* trigonal tantalum tungsten titanium nitride (TaWTi2N4) [P3m1]: CHGNet 0.3.0 (machine-learned potential) volume 10.2 Å³ per atom
* orthorhombic barium calcium titanium oxide (BaCaTi2O6) [Imm2], uniaxial strain ε = -3% along [100]: DFT (PBE) volume 12.5 Å³ per atom
* trigonal cadmium zinc sulfide (CdZn2S3) [P3m1]: PET-OMat-S (machine-learned potential) volume 22.1 Å³ per atom
* Mo6CaS8 [R-3], +1.6% uniaxial strain along [0001]: PET-OMat-S (machine-learned potential) volume 18.8 Å³ per atom
* monoclinic Mo3ReS5Se3 [Pm], uniaxial strain ε = +2% along [010]: PBE+D3(BJ) volume 18.3 Å³ per atom
* WC-type HfS: DFT (PBEsol) volume 16.6 Å³ per atom
* BaSrHfZrO6 [P42/m]: MACE-MPA-0 (machine-learned potential) volume 14.7 Å³ per atom
* rhombohedral cadmium beryllium telluride (Cd4BeTe5) [R3m]: PET-MAD-S 1.6 (machine-learned potential) volume 32.6 Å³ per atom
* delta-WN [P-6m2], -1% uniaxial strain along [1-100]: PET-OMat-S (machine-learned potential) volume 10.3 Å³ per atom [observed: unstrained WN (P-6m2): volume = 10.23 Å³/atom (diffraction)]
* trigonal magnesium mercury sulfide (Mg2HgS3) [P3m1]: MACE-MPA-0 (machine-learned potential) volume 24.5 Å³ per atom
* cubic perovskite BaZrO3: RPBE volume 15.5 Å³ per atom [observed: volume = 14.73 Å³/atom (diffraction)]
* orthorhombic intermetallic TaMo [Cmmm]: DFT (r2SCAN) volume 16.8 Å³ per atom